{"formula": "ordered Mg0.25Zn0.75Te", "sg": "P-4m2", "xc": "DFT-HSE06", "calculated band-gap energy [eV]": 2.39, "measured": "Mg0.25Zn0.75Te (alloy, F-43m): band gap = 2.4 eV (UV-vis-NIR transmittance)"}
{"formula": "CdZn2In2O6", "sg": "R3m", "xc": "Hartree-Fock", "calculated band-gap energy [eV]": 10.24}